First-principles data

| Compound | Space group | System | Theory | Volume [Å³ per atom] | experiment |
|---|---|---|---|---|---|
| tetragonal ordered Hf0.5Zr0.5O2 | I4_1/a, #88 | under biaxial strain of +2% in the (001) plane | PBE | 12 | - |
| 27R-CSi | - | - | PET-MAD-S 1.6 (machine-learned potential) | 10 | volume = 10.34 Å³/atom (27-layer polytype, diffraction) |
| trigonal HfMoP2 | P-3m1, #164 | ε_[11-20] = +3.6%, uniaxial | PET-OMat-S (machine-learned potential) | 16 | - |
| trigonal Al2N3Y | P-3m1, #164 | - | PET-MAD-S 1.6+D3(BJ) (machine-learned potential) | 10 | - |
| orthorhombic ordered Mg0.25Zn0.75O | Pmm2, #25 | - | LAK | 12 | - |
| Zn3SSe2 | I-4m2 | -3% uniaxial strain along [001] | PBEsol | 21 | - |
| tetragonal Co2FeNi | P4/mmm, #123 | - | EAM (force field) | 11 | - |
| monoclinic GaIn5P6 | Pm, #6 | ε_[010] = -1.5%, uniaxial | LDA | 24 | - |
| orthorhombic AgCuO | Cmcm, #63 | under biaxial strain of -3% in the (100) plane | PBEsol | 13 | - |
| monoclinic ordered Ge0.25Si0.75O2 | C2/m, #12 | under biaxial strain of -1% in the (100) plane | PBEsol | 8 | - |
| Cd2YCP | P4mm | - | PET-OMAD-S (machine-learned potential) | 19 | - |
| rhombohedral BaFe2LaO6 | R32, #155 | - | PET-OMat-S (machine-learned potential) | 13 | - |
| rock-salt NZr | Fm-3m, #225 | under biaxial strain of +3% in the (001) plane | SCAN | 13 | unstrained NZr (Fm-3m): volume = 11.99 Å³/atom (diffraction) |
| tetragonal O3PbZr | P4mm, #99 | under biaxial strain of +1% in the (001) plane | PET-MAD-S 1.6 (machine-learned potential) | 15 | unstrained O3PbZr (Pbam): volume = 14.27 Å³/atom (100 K, diffraction) |
| trigonal Al2GdO6Yb | P-3m1, #164 | under an applied pressure of 5 GPa | MACE-MPA-0+D3(BJ) (machine-learned potential) | 12 | - |
| tetragonal TaW2 | I4/mmm, #139 | - | EAM (force field) | 16 | - |
| In3Ga2AlN6 | Cm | - | MACE-MPA-0 (machine-learned potential) | 14 | - |
| trigonal AlBiGa4N6 | P3m1, #156 | - | PET-MAD-S 1.6 (machine-learned potential) | 12 | - |
| rhombohedral AlC2Nb | R-3m, #166 | - | MACE-MPA-0 (machine-learned potential) | 11 | - |
| trigonal AlGaInP3 | P3m1, #156 | - | PET-OMat-S (machine-learned potential) | 23 | - |
| tetragonal BCuGaTe4 | I-4, #82 | ε_[001] = -1%, uniaxial | AM05 | 26 | - |
| orthorhombic ordered W0.75Mo0.25C | Amm2, #38 | ε_[100] = +1.5%, uniaxial | PBE | 11 | - |
| Cd4Hg2SeTe5 | P3m1 | -1.2% biaxial strain in the (0001) plane | Stillinger-Weber (force field) | 32 | - |
| Cs2AuMnCl6 | P-3m1 | - | PBE | 30 | - |